At the r²SCAN level, the niobium oxide NbO2 (Fm-3m) (remark: doubtful: a missing or small moment may come from starting with too little spin, or none) shows an average DOS within approximately ±0.2 eV of the Fermi level of 1.197 states/eV per atom, an average v_F of 1.797 10⁵ m/s, a modulus of rigidity (Hill average) of 71.89 GPa, an isotropic Young's modulus in the Voigt–Reuss–Hill (VRH) scheme of 199.0 GPa and an energy per atom referenced to the I41/a structure of 251.3 meV atom⁻¹. Experiment gives NbO2 (tetragonal, I41/a) a shear modulus of 97.19 GPa (296 K, Hill average from single-crystal constants, ultrasonic pulse). At the LDA level, the barium cobalt arsenide BaCo6As2 (P4/mmm) shows an average DOS within approximately ±0.2 eV of the Fermi level of 1.116 states/eV per atom, a degree of spin polarisation around E_F of -20.47 % and a highest spin magnetic moment among all atomic sites of 1.591 μ_B. At the LDA (VWN) level, intermetallic MnPd2In (Fm-3m) ((001) in-plane biaxial strain of +3%) shows an average DOS within approximately ±0.2 eV of the Fermi level of 0.555 states/eV per atom, an average v_F of 5.670 10⁵ m/s, a degree of spin polarisation around E_F of -31.00 % and a highest spin magnetic moment among all atomic sites of 3.818 μ_B. Experiment gives unstrained MnPd2In (Fm-3m) an ordered moment of 4.3 μB (powder, for Mn, neutron diffraction). According to TM, the tungsten boride WB4 (Immm) (+3.38% shear deformation between [100] and [010]) has an average DOS within approximately ±0.2 eV of the Fermi level of 0.084 states/eV per atom, a ΔE vs. the undeformed cell of 9.124 meV atom⁻¹ and a shear stress component of 10.23 GPa.